r2SCAN meta-GGA run on monoclinic vanadium dioxide [P21/c, no. 14] finished: density of electronic states g(E) within roughly 0.4 eV on either side of the Fermi level = 0.325 states/eV per atom, electron spin polarization in an energy window around EF = 99.98 %, largest single-site spin moment (m_max) = 1.097 μB
DFT-LDA run on tetragonal Ir2 Mn1 Ta1 [P4/mmm, no. 123], 120° magnetic spiral (remark: doubtful) finished: ΔE vs. the calculation with initially parallel spins = 26.08 meV per Mn atom
r2SCAN meta-GGA run on hexagonal La1 Mg2 P3 Zn1 [P63/mmc, no. 194] finished: mh* (harmonic average over directions) = 0.288 mₑ
r2SCAN meta-GGA run on monoclinic Cd1 Hg1 Te4 Zn2 [Cm, no. 8] finished: mh* (harmonic average over directions) = 0.168 mₑ
r2SCAN meta-GGA run on orthorhombic lead titanate [Amm2, no. 38] finished: effective mass of electrons = 0.90 mₑ
DFT (PBEsol) run on ScBiTe3 [P-1] finished: effective mass of electrons = 0.68 mₑ
DFT (PBEsol) run on monoclinic In3 Te4 [C2/m, no. 12] finished: E_form = -0.24 eV per atom
optB88-vdW run on tetragonal Hf3 Sn2 [P4/mbm, no. 127] finished: atomic volume = 22.7 Å3/atom
HSE06 hybrid DFT run on rhombohedral As1 B1 N4 Si1 [R3, no. 146] finished: calculated bandgap = 5.41 eV
RPA@r²SCAN run on cubic hafnium dodecaboride [Fm-3m, no. 225] finished: E_form = -0.18 eV per atom
DFT (PBEsol) run on Nb2Co2SiGe [P-4m2], -1.2% uniaxial strain along [001] finished: mh* (harmonic average over directions) = 0.564 mₑ, E(ε) − E(0) = 1.913 meV/atom, longitudinal stress in uniaxial tension (+) or compression (−) = -3.495 GPa
r²SCAN+D3(BJ) run on Sn2PSe2 [R-3m] finished: atomic volume = 24.3 Å3/atom
HSE06 hybrid DFT run on RuCuAl4 [C2/m] (remark: doubtful: it includes the strain energy of another functional's geometry) finished: E_form = -0.45 eV per atom
vdW-DF-cx run on monoclinic C6 Cl4 S4 [P21/c, no. 14], uniaxial strain ∥ [001]: +1.2% finished: mh* (harmonic average over directions) = 3.047 mₑ
AM05 run on T′-La2CuO4 [I4/mmm], +2.4% shear strain between [100] and [001] finished: calculated bandgap = 0.00 eV
PET-MAD-S 1.6 (machine-learned potential) run on tetragonal Ag1 Ga5 Ru4 [P4/mmm, no. 123] finished: E_form = -0.28 eV per atom
DFT (PBEsol) run on rhombohedral Au2 Co1 Ir1 Sc4 [R-3m, no. 166] finished: density of electronic states g(E) within roughly 0.2 eV on either side of the Fermi level = 0.644 states/eV per atom, electron spin polarization in an energy window around EF = -2.30 %, largest single-site spin moment (m_max) = 0.763 μB
rev-vdW-DF2 run on zeta-Ti4N3 finished: density of electronic states g(E) within roughly 0.2 eV on either side of the Fermi level = 0.577 states/eV per atom
TM run on tetragonal Cr1 Hf2 N4 Nb1 [I-4m2, no. 119] finished: density of electronic states g(E) within roughly 0.2 eV on either side of the Fermi level = 0.371 states/eV per atom, electron spin polarization in an energy window around EF = 18.45 %, largest single-site spin moment (m_max) = 2.824 μB
r²SCANh run on monoclinic gadolinium disulfide [P21/c, no. 14] finished: largest single-site spin moment (m_max) = 6.797 μB
PET-OMat-S (machine-learned potential) run on hexagonal aluminum diboride [P6/mmm, no. 191], uniaxial strain ∥ [1-100]: -2% finished: atomic volume = 8.4 Å3/atom
PET-OMat-S (machine-learned potential) run on trigonal Mn1 Rh3 Sc2 [P-3m1, no. 164] finished: atomic volume = 15.9 Å3/atom
DFT (PBEsol) run on orthorhombic Cd1 Cu2 Se4 Si1 [Ama2, no. 40] finished: density of electronic states g(E) within roughly 0.4 eV on either side of the Fermi level = 0.351 states/eV per atom, Hill shear modulus = 18.54 GPa, polycrystalline Young's modulus (Hill) = 50.62 GPa, Poisson's ratio (Hill) = 0.365, longitudinal wave velocity of the polycrystalline aggregate = 4.005 km/s, aggregate shear-wave velocity VS = 1.846 km/s
DFT (PBEsol) run on cubic Hf1 K1 O6 Ti1 Y1 [F-43m, no. 216] finished: minimum optical phonon frequency ω_min at the Γ point (imaginary modes negative) = -285.3 cm^-1
DFT (PBEsol) run on monoclinic Be2 F5 K1 [C2, no. 5], uniaxial strain ∥ [001]: -0.5% finished: atomic volume = 13.3 Å3/atom
r2SCAN meta-GGA run on Na2TiN2 [P-3m1], on the lattice of Cu2TiN2 (remark: doubtful: the result may have an error that comes from the set-up or the analysis) finished: bulk modulus = 107 GPa
DFT (PBEsol) run on orthorhombic cadmium titanate [Pna21, no. 33] finished: atomic volume = 11.0 Å3/atom; vs measured: volume = 11.03 Å³/atom (diffraction)
r2SCAN meta-GGA run on rhombohedral S2 Se1 Sn3 Te3 [R3, no. 146] (remark: doubtful: it includes the strain energy of another functional's geometry) finished: E_form = -0.24 eV per atom
MACE-MPA-0 (machine-learned potential) run on orthorhombic Au1 In1 [Pnma, no. 62], uniaxial strain ∥ [100]: +1.2% finished: E(ε) − E(0) = 0.168 meV/atom, longitudinal stress in uniaxial tension (+) or compression (−) = 0.204 GPa
GLLB-SC run on rutile tin dioxide [P42/mnm, no. 136] finished: mh* (harmonic average over directions) = 1.818 mₑ
PET-MAD-S 1.6 (machine-learned potential) run on tetragonal Ge1 Nb2 [I4/mcm, no. 140] finished: bulk modulus = 161 GPa
DFT (PBEsol) run on orthorhombic Cu4 La2 Mg4 Nd1 [Immm, no. 71] finished: D_calc = 5.388 g cm⁻³, average nearest-neighbor distance = 2.772 angstrom, unit cell dimension a = 3.907 angstrom, b-axis length = 8.177 angstrom, c = 14.92 angstrom, avg. NN distance at the Cu site (9 neighbors) = 2.956 angstrom